{"compound": "ZrGe", "space_group": "C2/c", "method": "PET-OMAD-S (machine-learned potential)", "average volume per atom [Å3/atom]": 18.3}
{"compound": "Cu4ScCa3", "space_group": "P4/mmm", "method": "SevenNet-0 (machine-learned potential)", "average volume per atom [Å3/atom]": 20.9}
{"compound": "AgNa5As2", "space_group": "C2/m", "method": "PET-OMat-S (machine-learned potential)", "average volume per atom [Å3/atom]": 24.4}
{"compound": "AuMg2", "space_group": "C2/m", "observed": "AuMg2 (Pnma): volume 18.99 Å³/atom (diffraction)", "method": "DFT-r2SCAN", "average volume per atom [Å3/atom]": 18.5}
{"compound": "Hf2Te", "space_group": "C2/m", "method": "DFT-PBEsol", "average volume per atom [Å3/atom]": 23.1}
{"compound": "Cu3La3Mg3As2P4", "space_group": "Cm", "method": "PET-MAD-S 1.6 (machine-learned potential)", "average volume per atom [Å3/atom]": 21.2}
{"compound": "Hf5Co4Pd", "space_group": "P4/mmm", "method": "DFT-r2SCAN", "average volume per atom [Å3/atom]": 16.4}
{"compound": "ScInO", "space_group": "R-3m", "method": "DFT-r2SCAN", "average volume per atom [Å3/atom]": 17.6}
{"compound": "Cd4SeTe3", "space_group": "Amm2", "method": "PET-OMAD-S+D3(BJ) (machine-learned potential)", "average volume per atom [Å3/atom]": 31.5}
{"compound": "Lu4ScLa3S12", "space_group": "Pm", "method": "PET-OMAD-S (machine-learned potential)", "average volume per atom [Å3/atom]": 22.9}
{"compound": "Ni3Fe2V", "space_group": "P4/mmm", "method": "SevenNet-0 (machine-learned potential)", "average volume per atom [Å3/atom]": 11.5}
{"compound": "Ir2Ti2Y", "space_group": "I4/mmm", "method": "DFT-r2SCAN", "average volume per atom [Å3/atom]": 19.2}
{"compound": "Mg4SeTe3", "space_group": "R3m", "method": "PET-MAD-S 1.6 (machine-learned potential)", "average volume per atom [Å3/atom]": 31.8}
{"compound": "ZnCu2SiS2Te2", "space_group": "Fmm2", "method": "SevenNet-0 (machine-learned potential)", "average volume per atom [Å3/atom]": 22.6}
{"compound": "ordered In0.2Al0.8As0.2Sb0.2P0.6", "space_group": "Cm", "method": "DFT-HSE06", "average volume per atom [Å3/atom]": 23.5}
{"compound": "GaPt2Sc3", "space_group": "Immm", "method": "DFT-r2SCAN", "average volume per atom [Å3/atom]": 18.8}
{"compound": "In7Mg2", "space_group": "P-31m", "method": "DFT-r2SCAN", "average volume per atom [Å3/atom]": 25.0}
{"compound": "NbTl2CsTe4", "space_group": "I-42m", "method": "DFT-r2SCAN", "average volume per atom [Å3/atom]": 40.7}
{"compound": "PbZnSe2", "space_group": "P4/mmm", "method": "HISS", "average volume per atom [Å3/atom]": 24.3}
{"compound": "AgCu2Fr3Sb2", "space_group": "C2/m", "method": "PET-MAD-S 1.6 (machine-learned potential)", "average volume per atom [Å3/atom]": 36.6}
{"compound": "La4Zn4Al3In", "space_group": "Pm", "method": "DFT-PBEsol", "average volume per atom [Å3/atom]": 22.8}
{"compound": "ordered BiSbSe0.5Te2.5", "space_group": "P2/m", "method": "vdW-DF-C09", "average volume per atom [Å3/atom]": 32.0}
{"compound": "Ga5Co2Ba", "space_group": "Immm", "method": "PET-OMat-S (machine-learned potential)", "average volume per atom [Å3/atom]": 19.2}
{"compound": "In2Ti2N", "space_group": "R-3m", "method": "PET-OMAD-S (machine-learned potential)", "average volume per atom [Å3/atom]": 16.0}